Calculated properties

Ca2Sc2O5 in No. 46 | SevenNet-0 (machine-learned potential) | E_f -3.26 eV atom⁻¹
CdHg2Zn3S6 in No. 8 | DFT-PBEsol | E_f -0.54 eV atom⁻¹
NaAlSSe in R3m, on the lattice of AgAlSSe | DFT (LDA) | lowest zone-center optical phonon frequency (negative if imaginary) 32.15 cm^-1
Ti2CoCu in No. 123, (100) in-plane biaxial strain of +2% | DFT-PBEsol | DOS within ~0.2 eV of EF 1.261 states/eV per atom | spin polarisation in the vicinity of the Fermi level 6.38 % | largest local spin magnetic moment μ_spin 0.481 Bohr magnetons
SiO2 in P6222, +2% biaxial strain in the (10-10) plane | HSE06@PBE | calculated minimum vertical band gap 7.556 eV [observed: unstrained SiO2 (P42/mnm): optical gap 8.75 eV (single crystal, 290 K, optical absorption threshold)]
ScGe2SbTe5 in P3m1 | DFT (LDA) | average electron effective mass 0.32 m₀
BaSrTi2O6 (BST50) in No. 6 | MACE-MPA-0 (machine-learned potential) | volume 12.9 A^3/atom
Sn2Ge3Se3Te2 in R3m, +1.2% uniaxial strain along [010] | DFT-PBEsol (remark: doubtful: the gap is so narrow that the bands may be crossed or inverted) | calculated VBM–CBM gap 0.11 eV
HfMoN2 in No. 187, (0001) in-plane biaxial strain of -3% | DFT-PBE | volume 12.2 A^3/atom
anatase TiO2 in I41/amd | DFT-PBE | E_f -3.07 eV atom⁻¹ [observed: formation enthalpy -939.7 kJ/mol (anatase, 298 K)]
WSeS (tungsten sulfoselenide) in No. 187, (0001) in-plane biaxial strain of +1.2% | GFN1-xTB (tight binding) | orientationally averaged effective hole mass (harmonic average) 0.688 m₀ | strain energy 3.441 meV per atom | mean in-plane stress σ∥ (positive = tensile) 2.523 GPa
Mg2CdZnS4 in No. 121 | PET-MAD-S 1.6 (machine-learned potential) | Voigt–Reuss–Hill shear modulus 22.33 GPa | modulus of elasticity (Hill average) 59.97 GPa | elastic modulus C11 81.38 GPa | elastic modulus C12 55.41 GPa | elastic modulus C13 55.03 GPa | elastic modulus C33 77.81 GPa
IrPt in No. 123 | AM05 | calculated VBM–CBM gap 0.00 eV
TiNbSi2 in Immm, -2.4% uniaxial strain along [010] | PET-MAD-S 1.6 (machine-learned potential) | lowest zone-center optical phonon frequency (negative if imaginary) 47.37 cm^-1
CsLaMoO5 in No. 129, P = 6 GPa | DFT-PBE | calculated VBM–CBM gap 2.93 eV
Pb2SrZr3O9 in No. 123 | SevenNet-l3i5 (machine-learned potential) | lowest zone-center optical phonon frequency (negative if imaginary) -129.6 cm^-1
GeZrTi2O8 in Imm2 | SevenNet-0 (machine-learned potential) | E_f -2.73 eV atom⁻¹
NaCaAsO4 in No. 62, ε_biax = +4.5% in the (001) plane, all other strains zero | DFT (LDA) | calculated minimum vertical band gap 3.213 eV
BVCSn in No. 156 | DFT-PBE | volume 13.4 A^3/atom
GeSi2O6 in C222, +3% uniaxial strain along [001] | HSE06@PBE | calculated minimum vertical band gap 6.636 eV
MoP in P63/mmc | DFT-PBEsol | density 7.438 g cm⁻³ | mean nearest-neighbour distance 2.476 angstrom | unit cell dimension a 3.082 angstrom | c-axis lattice parameter 6.890 angstrom | ⟨dNN⟩ (P site, 6-fold coordination) 2.476 angstrom [observed: MoP (hexagonal, P-6m2): density 7.34 g/cm³ (298 K)]
AgTlS in No. 62 | DFT-PBEsol | volume 23.0 A^3/atom
Cd2Zr2P3Cl3 in No. 12 | DFT-HSE06 | calculated VBM–CBM gap 1.48 eV
ordered Cd0.5Zn0.5O in No. 160, (11-20) in-plane biaxial strain of +1% | SevenNet-l3i5+D3(BJ) (machine-learned potential) | strain energy 1.445 meV per atom | mean in-plane stress σ∥ (positive = tensile) 1.637 GPa